Calculated properties

1. rhombohedral ZnSb₂Te (R3m): BEEF-vdW volume 33.5 Å³ per atom
2. Zr2VAl3 (R-3m), spins alternating (0001) planes: DFT-HSE06 (remark: doubtful: it includes the strain energy of another functional's geometry) energy relative to the ferromagnetic start -516.0 meV per V atom
3. Ti5Si (R32), at 2.5 GPa: rSCAN density of states within about 0.2 eV of the Fermi level 0.806 states/eV per atom
4. orthorhombic Zn₂PAs₃ (Cmc2₁): PET-OMAD-S (machine-learned potential) shear modulus (Hill average) 31.25 GPa, Young's modulus (Hill average) 81.15 GPa, Poisson's ratio (Hill average) 0.298, longitudinal speed of sound in a polycrystal 4.662 km/s, transverse speed of sound in a polycrystal 2.500 km/s, elastic Debye temperature 299.4 K
5. tetragonal Sc₄FeAl₃ (P4/mmm): DFT (LDA) (remark: doubtful: it includes the strain energy of another functional's geometry) formation energy -0.44 eV per atom
6. TiNiAl6 (C2/m), C2/m order with 50% unlike pairs: vdW-DF3-opt2 density of states within about 0.4 eV of the Fermi level 0.437 states/eV per atom
7. tetragonal Co₃Sn₂Pd₂Ni (P4̄m2): revTPSS net magnetic moment 0.56 μB per atom
8. triclinic CuFeBr₂I₂ (P1), biaxially strained by -1% in the (010) plane: DFT-PBEsol mean electron effective mass 3.64 electron masses
9. monoclinic Tl₃Bi₃Te₅Se (Cm): DFT-PBEsol elastic Debye temperature 142.4 K
10. tetragonal perovskite SrSnO₃, -3.6% strain along the [110] axis, no transverse cell relaxation: DFT-HSE06 calculated band gap 4.01 eV [expt.: unstrained SrSnO3 (Pnma): band gap = 4.16 eV]
11. monoclinic Pb₂CdZnSe₄ (Pm), at 0.5 GPa: DFT-HSE06 calculated smallest direct gap 2.374 eV
12. cubic Fe₃Al (Fm3̄m), +1.5% strain along the [110] axis, no transverse cell relaxation: LDA (VWN) net magnetic moment 1.39 μB per atom [expt.: unstrained Fe3Al (Fm-3m): saturation moment per atom = 1.3 μB]
13. MoPd7 (I4/mmm), -1.5% biaxial strain in the (100) plane: DFT-PBEsol volume 14.4 Å³ per atom
14. tetragonal Zn₂STe (I4̄2d): DFT-HSE06 calculated smallest direct gap 2.422 eV, hole mass (harmonic mean over directions) 0.376 m_e
15. tetragonal Nb₂Mo₂AgCu₃ (P4mm): DFT-r2SCAN density of states within about 0.2 eV of the Fermi level 0.759 states/eV per atom
16. monoclinic LiIn₂Te₃I (Cm): DFT (LDA) (remark: doubtful: it includes the strain energy of another functional's geometry) formation energy -0.54 eV per atom
17. tetragonal CeIrAl₄Sn₂ (P4/mmm): mBEEF formation energy -0.55 eV per atom
18. orthorhombic Pd₄AuCuSn₂ (Pmmm): SOGGA11 volume 16.7 Å³ per atom
19. orthorhombic VTiTaSi₃ (Imm2): PET-OMat-S (machine-learned potential) volume 16.1 Å³ per atom
20. Lu2CN2O2 (P-3m1): r²SCAN0 calculated band gap 6.12 eV
21. tetragonal Nb₈Cr (I4/mmm): DFT-HSE06 density of states within about 0.2 eV of the Fermi level 1.078 states/eV per atom
22. USb (Pm-3m): WC density of states within about 0.2 eV of the Fermi level 2.294 states/eV per atom, mean Fermi velocity 1.255 10⁵ m/s, spin polarisation near the Fermi level 81.18 %, largest spin moment on one atom 2.305 μB [expt.: USb (NaCl type, Fm-3m): ordered moment = 2.82 μB (for U, extrapolated to 0 K, neutron diffraction)]
23. triclinic C₁₂H₁₆Cl₄N₂O₆Pt (P1̄), at 2 GPa: r²SCAN+D3(BJ) lowest optical phonon at the zone centre (negative if imaginary) 52.35 cm⁻¹
24. cubic Co₄CuSe₈ (F4̄3m): vdW-DF3-opt1 density of states within about 0.4 eV of the Fermi level 0.533 states/eV per atom
25. Mn4Co2SiGe (P-4m2): DFT-PBEsol net magnetic moment 0.75 μB per atom
26. rhombohedral Sr₂AsF (R3̄m): DFT-PBEsol lowest optical phonon at the zone centre (negative if imaginary) -76.55 cm⁻¹
27. monoclinic YSc₂Al₂N₅ (C2/m), biaxially strained by -1% in the (001) plane: DFT-PBEsol (remark: doubtful) mean electron effective mass 0.35 electron masses
28. rhombohedral B₅PAs₃Sb (R3m): MACE-MPA-0 (machine-learned potential) bulk modulus 159 GPa
29. tetragonal VPt₇Ge₂ (I4/mmm): MACE-MPA-0 (machine-learned potential) bulk modulus 194 GPa
30. monoclinic XeF₃ (P2₁/c): HISS+SOC (remark: doubtful) hole mass (harmonic mean over directions) 7.610 m_e
31. orthorhombic La₂Cu₂AlGa₅ (Amm2), uniaxial strain ∥ [001]: +2.4%: DFT-HSE06 calculated band gap 0.00 eV
32. scheelite-type PbWO4 (I41/a): DFT-PBEsol volume 14.8 Å³ per atom [expt.: volume = 14.99 Å³/atom (290 K, diffraction)]